Computed values

1. cubic ReO3 in Pm-3m, -0.75% uniaxial strain along [110]: PBEsol V/N 13 Å^3/atom [expt.: unstrained ReO3 (Pm-3m): volume 13.02 Å³/atom (diffraction)]
2. sphalerite-type cadmium selenide: r²SCAN ρ 5.496 g/cc, average distance from each atom to its closest neighbor 2.658 Å, unit-cell parameter a 6.138 Å, shortest interatomic distance involving Cd 2.658 Å [expt.: density 5.655 g/cm³ (zincblende, 300 K), a = 6.05 Å (β (cubic))]
3. ordered Sc0.5Ga0.5N in P3m1, -1.5% (0001) biaxial strain: PBEsol unit-cell parameter a 3.308 Å, c lattice constant 5.312 Å, ρ 4.707 g/cc, average distance from each atom to its closest neighbor 1.976 Å, d_min(Ga–first shell) 1.945 Å, longest Ga–neighbour distance in the first coordination sphere 1.994 Å
4. 2H-silver aluminate: PBEsol (remark: without LO-TO splitting) highest optical phonon frequency at Γ 782 cm⁻¹ [expt.: AgAlO2 (3-layer polytype, R-3m): highest zone-centre phonon 711 cm⁻¹ (powder, Raman)]